Calculated properties

In experiments on Si3N4 (P31c), the optical gap is 5.6 eV (powder, diffuse reflectance edge). At the derived from HSE06 and from r2SCAN's bands fitted to HSE06's (with spin-orbit coupling) level, alpha-Si3N4 (P31c) (temperature: 300, bands: hse06, carriers: electrons, doping: 19) shows a calculated band gap with spin-orbit coupling of 6.14 eV.
Measurements on SrSb2O6 (P-31m) find a band gap of 5.0 eV (powder, optical). At the r2SCAN's bands with HSE06's correction to the gap (with spin-orbit coupling) level, rosiaite-type strontium metaantimonate (temperature: 300, carriers: electrons, doping: 19) shows a calculated band gap with spin-orbit coupling of 4.92 eV.
According to HSE06 (with r2SCAN's spin-orbit coupling added), Li11Ta3O9F4 (Cm) (gap: HSE06, wavelength: 589, thickness: 500) has a calculated band gap with spin-orbit coupling of 2.87 eV and a calculated excess of the least direct gap over the band gap with spin-orbit coupling of 0.00 eV.
According to derived from HSE06 and from r2SCAN's bands fitted to HSE06's (with spin-orbit coupling), Rb2Pd3S4 (Fddd) has a calculated band gap with spin-orbit coupling of 2.33 eV.
At the derived from HSE06 and from r2SCAN's bands fitted to HSE06's (with spin-orbit coupling) level, InSCl (P2$_{1}$/m, #11) (temperature: 300, bands: hse06, carriers: electrons, doping: 19) shows a calculated band gap with spin-orbit coupling of 2.63 eV.
At the r2SCAN's bands with HSE06's correction to the gap (with spin-orbit coupling) level, RbSmSe$_{2}$ (R-3m, #166) (remark: 4f levels left out) shows a calculated band gap with spin-orbit coupling of 2.49 eV.
At the derived from HSE06 and from r2SCAN's bands fitted to HSE06's (with spin-orbit coupling) level, Li$_{6}$BeO$_{4}$ (Fd-3m, #227) (temperature: 300, bands: hse06, carriers: holes, doping: 19) shows a calculated band gap with spin-orbit coupling of 6.85 eV.
At the derived from HSE06 and from r2SCAN's bands fitted to HSE06's (with spin-orbit coupling) level, NaScS$_{2}$ (P6$_{3}$/mmc, #194) (temperature: 300, bands: hse06, carriers: holes, doping: 19) shows a calculated band gap with spin-orbit coupling of 2.67 eV.
According to DFT-HSE06, Ba$_{7}$TiSn$_{6}$O$_{21}$ (R-3, #148) has a calculated band gap with spin-orbit coupling of 3.40 eV, a density of 7.08 g/cm³ and an energy above competing phases of 1 meV/atom.
According to r2SCAN's bands with HSE06's correction to the gap (with spin-orbit coupling), Ba2ZnWO6 (Fm-3m) (temperature: 300, carriers: holes, doping: 19) has a calculated band gap with spin-orbit coupling of 4.51 eV.
According to derived from HSE06 and from r2SCAN's bands with HSE06's correction to the gap (with spin-orbit coupling), Ca$_{3}$TeBr$_{4}$ (P-3m1, #164) (temperature: 300, carriers: holes, doping: 19) has a calculated band gap with spin-orbit coupling of 3.16 eV.
According to DFT-HSE06, Sr$_{6}$PbSn$_{2}$Se$_{9}$ (Cm, #8) has a calculated band gap with spin-orbit coupling of 2.09 eV.
At the r2SCAN's bands with HSE06's correction to the gap (with spin-orbit coupling) level, LuCuCd$_{2}$Se$_{4}$ (P3m1, #156) (temperature: 300, carriers: electrons, doping: 19) shows a calculated band gap with spin-orbit coupling of 1.54 eV.
According to derived from HSE06 and from r2SCAN's bands fitted to HSE06's (with spin-orbit coupling), BeICl (Cmmm, #65) (temperature: 300, bands: hse06, carriers: holes, doping: 19) has a calculated band gap with spin-orbit coupling of 5.18 eV.
At the derived from HSE06 and from r2SCAN's bands fitted to HSE06's (with spin-orbit coupling) level, TaHS$_{2}$ (P6$_{3}$/mmc, #194) (temperature: 300, bands: hse06, carriers: holes, doping: 19) shows a calculated band gap with spin-orbit coupling of 2.62 eV.
According to derived from HSE06 and from r2SCAN's bands fitted to HSE06's (with spin-orbit coupling), yttrium fluoroselenide (YSeF) (P-6m2, #187) (temperature: 300, bands: hse06, carriers: holes, doping: 19) has a calculated band gap with spin-orbit coupling of 2.16 eV.
According to r2SCAN's bands with HSE06's correction to the gap (with spin-orbit coupling), InGa$_{2}$AsP$_{2}$ (Imm2, #44) (temperature: 300, carriers: holes, doping: 19) has a calculated band gap with spin-orbit coupling of 1.58 eV.
At the derived from HSE06 and from r2SCAN's bands with HSE06's correction to the gap (with spin-orbit coupling) level, TlHoS$_{2}$ (R-3m, #166) (temperature: 300, carriers: holes, doping: 19) (remark: 4f levels left out) shows a calculated band gap with spin-orbit coupling of 1.77 eV.
According to DFT-HSE06, Y3InSb4O16 (P2) has a calculated band gap with spin-orbit coupling of 4.05 eV, a density of 6.19 g/cm³ and an energy above competing phases of 26 meV/atom.
According to r2SCAN's bands with HSE06's correction to the gap (with spin-orbit coupling), LuAgSe$_{2}$ (P-3m1, #164) (temperature: 300, carriers: holes, doping: 19) has a calculated band gap with spin-orbit coupling of 1.84 eV.
At the derived from HSE06 and from r2SCAN's bands fitted to HSE06's (with spin-orbit coupling) level, magnesium orthostannate (Mg$_{2}$SnO$_{4}$) (P4$_{1}$22, #91) (temperature: 300, bands: hse06, carriers: electrons, doping: 19) shows a calculated band gap with spin-orbit coupling of 4.81 eV.
At the derived from HSE06 and from r2SCAN's bands fitted to HSE06's (with spin-orbit coupling) level, LiCu$_{3}$O$_{2}$ (R-3m, #166) (temperature: 300, bands: hse06, carriers: holes, doping: 19) shows a calculated band gap with spin-orbit coupling of 2.54 eV.
At the r2SCAN's bands with HSE06's correction to the gap (with spin-orbit coupling) level, SmBiO$_{2}$S (P3m1, #156) (temperature: 300, carriers: holes, doping: 19) (remark: 4f levels left out) shows a calculated band gap with spin-orbit coupling of 2.68 eV.
At the r2SCAN's bands with HSE06's correction to the gap (with spin-orbit coupling) level, CaBe$_{2}$N$_{2}$ (P-3m1, #164) (temperature: 300, carriers: holes, doping: 19) shows a calculated band gap with spin-orbit coupling of 3.08 eV.
At the r2SCAN's bands with HSE06's correction to the gap (with spin-orbit coupling) level, β-magnesium hydride (Pa-3, #205) (temperature: 300, carriers: holes, doping: 19) shows a calculated band gap with spin-orbit coupling of 3.62 eV.
At the derived from HSE06 and from r2SCAN's bands fitted to HSE06's (with spin-orbit coupling) level, ordered In$_{0.5}$Al$_{0.5}$I$_{2}$ (I4$_{1}$/a, #88) (temperature: 300, bands: hse06, carriers: holes, doping: 19) shows a calculated band gap with spin-orbit coupling of 2.96 eV.
At the derived from HSE06 and from r2SCAN's bands (with spin-orbit coupling) level, half-Heusler ScNiBi (temperature: 300, carriers: electrons, doping: 19) shows a calculated band gap with spin-orbit coupling of 0.21 eV.
According to derived from HSE06 and from r2SCAN's bands fitted to HSE06's (with spin-orbit coupling), Cu$_{3}$NbPdTe$_{4}$ (P-43m, #215) (temperature: 300, bands: hse06, carriers: electrons, doping: 19) has a calculated band gap with spin-orbit coupling of 1.33 eV.
According to derived from HSE06 and from r2SCAN's bands fitted to HSE06's (with spin-orbit coupling), InTiTaO$_{6}$ (Pc, #7) has a calculated band gap with spin-orbit coupling of 4.87 eV.
According to HSE06 (with r2SCAN's spin-orbit coupling added), InGa$_{2}$Se$_{3}$ (Cm, #8) (gap: HSE06, wavelength: 589, thickness: 500) has a calculated band gap with spin-orbit coupling of 1.48 eV and a calculated excess of the least direct gap over the band gap with spin-orbit coupling of 0.00 eV.
In the lab, Sn3N4 (Fd-3m) shows a band gap of 1.6 eV (powder, soft X-ray absorption and emission spectroscopy). At the derived from HSE06 and from r2SCAN's bands fitted to HSE06's (with spin-orbit coupling) level, spinel tin nitride (Fd-3m, #227) shows a calculated band gap with spin-orbit coupling of 1.77 eV.
Measurements on BeO (wurtzite, P63mc) find a band gap of 10.59 eV. At the derived from HSE06 and from r2SCAN's bands fitted to HSE06's (with spin-orbit coupling) level, beryllium oxide (BeO) (P4$_{2}$/mnm, #136) (temperature: 300, bands: hse06, carriers: holes, doping: 19) shows a calculated band gap with spin-orbit coupling of 9.13 eV.